Computed values

Fe5Si3 [P4/mmm] was studied in r2SCAN meta-GGA, where its shear modulus equals 87 GPa and its Young's modulus equals 224 GPa. As measured, Fe5Si3 (P63/mcm) has a Young's modulus of 225 GPa (polycrystal, 273 K, flexural resonance). NaSrAuHgAs2 [P3m1] was studied in r2SCAN+rVV10, where its shear modulus equals 30 GPa and its Young's modulus equals 75 GPa.